Simulation summary

NiAs-type BaO (No. 194) by DFT (r2SCAN) -> volume 20.5 Å³/atom
K2Zn2STe2 (No. 12) by DFT (PBEsol) -> volume 29.0 Å³/atom
BaCaMgTe3 (No. 63), -1.5% biaxial strain in the (100) plane by vdW-DF3-opt2 -> volume 33.1 Å³/atom
Pt3CuAl2 (No. 156) by hybrid DFT (HSE06) -> volume 14.7 Å³/atom
ZrOHI (No. 166), at 8 GPa by rVV10 -> volume 14.8 Å³/atom
Sr2Ag2PSb (No. 38) by hybrid DFT (HSE06) -> volume 26.2 Å³/atom
Ta4Mo (No. 87) by EAM (force field) -> volume 17.5 Å³/atom
ScCdPt4 (No. 216) by DFT (r2SCAN) -> volume 17.4 Å³/atom
MgZn5O6 (No. 156) by PBEsol+U -> volume 10.9 Å³/atom
Ti2SiN (No. 166) by DFT (r2SCAN) -> volume 12.5 Å³/atom
AlB2-type ZrB2, +1% biaxial strain in the (10-10) plane by DFT (r2SCAN) -> volume 10.5 Å³/atom; vs experiment: unstrained ZrB2 (P6/mmm): volume = 10.18 Å³/atom (diffraction)
Cd3ZnTe4 (P3m1) by DFT (r2SCAN) -> volume 33.6 Å³/atom
MgScIrCu (No. 216) by BEEF-vdW -> volume 16.4 Å³/atom
CaCd5 (No. 191) by PBEsol+SOC -> volume 23.3 Å³/atom
LaPtSi (No. 109) by r2SCAN+SOC -> volume 22.2 Å³/atom
WSTe (R3m), +1% biaxial strain in the (0001) plane by rVV10 -> volume 22.7 Å³/atom
In2GaAlSb2AsP (No. 8) by vdW-DF -> volume 30.8 Å³/atom
Mg2HgZnTe4 (No. 160) by DFT (PBEsol) -> volume 32.3 Å³/atom
Ga2TeSe (No. 187), -1.2% uniaxial strain along [11-20] by r2SCAN+D3(BJ) -> volume 27.2 Å³/atom
Ti6MoW3Al2 (No. 107) by DFT (r2SCAN) -> volume 16.1 Å³/atom
AlGe2Sb (I-42d), +1.6% biaxial strain in the (001) plane by hybrid DFT (HSE06) -> volume 27.0 Å³/atom
La2Zn2Sn (No. 71) by BEEF-vdW -> volume 26.4 Å³/atom
BaRh3B2 (No. 191), -1% biaxial strain in the (0001) plane by optB88-vdW -> volume 14.1 Å³/atom
AgCu2Al2 (No. 8) by r2SCAN+rVV10+SOC -> volume 13.7 Å³/atom